First-principles data

Cd4SeTe3 (Pm) (-1.5% biaxial strain in the (001) plane) was studied in bond-order (force field), where its strain energy per atom equals 3.232 meV/atom and its mean in-plane normal stress in the tension-positive convention equals -1.067 GPa. ZnCuPtBa (R3m) was studied in AM05, where its mean atomic volume equals 22.1 Å^3/atom. Within MACE-MPA-0 (machine-learned potential), Cu3WMg2 (P4/mmm) is found to have a B_0 of 114 GPa. Ta2MoAu (Fm-3m) was studied in MACE-MPA-0 (machine-learned potential), where its mean atomic volume equals 17.0 Å^3/atom. Within PET-MAD-S 1.6 (machine-learned potential), β-Sn3N4 is found to have a VRH shear modulus G of 33.82 GPa, a VRH Young's modulus of 92.51 GPa, an elastic stiffness coefficient c11 of 151.3 GPa, an elastic stiffness coefficient c12 of 106.4 GPa, an elastic stiffness coefficient c13 of 71.87 GPa and an elastic stiffness coefficient c33 of 256.9 GPa. Measurements on Sn3N4 (γ, spinel, Fd-3m) find a shear modulus of 64 GPa (nanoindentation). Within PBEsol, Zr4YO9 (P1) (at 2.5 GPa) is found to have a near-Fermi-level density of states (DOS, window half-width ≈ 0.4 eV) of 0.289 states/eV per atom. Al4In2Ag5LiSe12 (I-4) was studied in PBEsol, where its mean atomic volume equals 24.9 Å^3/atom. TaSnSbO6 (C2) was studied in PBEsol (remark: doubtful), where its ε(0) equals 23.5. GaZn3Sc4 (R-3m) was studied in BLYP, where its near-Fermi-level density of states (DOS, window half-width ≈ 0.2 eV) equals 0.902 states/eV per atom. akimotoite (MgSiO3) (R-3) (+3% uniaxial strain along [0001]) was studied in rigid-ion Morse (force field), where its mean atomic volume equals 9.5 Å^3/atom. Experiment gives unstrained MgSiO3 (R-3) a volume of 8.75 Å³/atom (diffraction). Within HISS, PbSnGe2 (P3m1) is found to have a near-Fermi-level density of states (DOS, window half-width ≈ 0.4 eV) of 0.042 states/eV per atom. Within PBEsol, wurtzite-stannite CdCu2SiS4 (at 7.5 GPa) is found to have a wavenumber of the lowest-lying optical phonon at the Brillouin zone centre (negative if imaginary) of 37.33 1/cm, a mean high-frequency relative permittivity of 7.842 and a static refractive index n(0) averaged over directions of 2.800. Within PBEsol, ordered Hf2Ge0.5Si0.5 (I422) is found to have a wavenumber of the lowest-lying optical phonon at the Brillouin zone centre (negative if imaginary) of 101.0 1/cm, a phonon-limited basal-plane resistivity at 300 K of 34.44 μΩ-cm, a ρ_ph(300 K) along c of 13.39 μΩ-cm, an electron-phonon coupling strength λ of 0.265 and an electron mean free path at 300 K of 9.005 nm. Within GW (G₀W₀@HSE06), GaLiSeS (I212121) (-1.5% biaxial strain in the (001) plane) is found to have a theoretical band gap of 4.52 eV. ordered In0.8Al0.2N (Imm2) was studied in r2SCAN, where its longest Al bond length in the first coordination shell equals 1.978 Å. Within r2SCAN, 2H-CuAlO2 (P63/mmc) is found to have an average κ_L at 300 K of 64.69 W m-1 K-1, a κ_L perpendicular to c at 300 K of 57.02 W m-1 K-1, a κ_L,c(300 K) of 80.06 W m-1 K-1 and a κ_l,avg (300 K, no isotope scattering) of 65.68 W m-1 K-1. In the lab, CuAlO2 (delafossite, R-3m) shows a thermal conductivity of 3.5 W/(m K) (298 K). HfFeIrIn (F-43m) (-1.2% biaxial strain in the (110) plane) was studied in r2SCAN, where its volumetric mass density equals 14.32 g cm⁻³, its avg. NN distance r_NN equals 2.711 Å, its minimum first-shell distance around Fe equals 2.709 Å, its longest Fe bond length in the first coordination shell equals 2.755 Å and its relative change in the (110) interplanar spacing equals 0.838 %. Ga2V2Y (I4/mmm) (at 15 GPa) was studied in AM05, where its mean atomic volume equals 15.3 Å^3/atom. Ba3SiO5 (I4/mcm) was studied in SevenNet-0+D3(BJ) (machine-learned potential), where its ΔE_f equals -3.03 eV per atom. Within r2SCAN, Al4N3As (Cm) is found to have a mean bond length between the As site and its 4 nearest neighbours of 2.261 Å. Within DD-RSH-CAM, ordered In0.25Al0.75P0.5As0.5 (P-4m2) (+2% uniaxial strain along [110], other dimensions held) is found to have a theoretical minimum direct band gap of 2.017 eV. VNbSc2Si2 (P-4m2) was studied in HSE03 (remark: doubtful), where its net spin moment equals 0.28 μ_B/atom. Within Stillinger-Weber (force field), ordered CdS0.25Te0.75 (R3m) is found to have a wavenumber of the lowest-lying optical phonon at the Brillouin zone centre (negative if imaginary) of 38.81 1/cm. Within MACE-MPA-0 (machine-learned potential), ZnPd6W (P4/mmm) is found to have a B_0 of 183 GPa.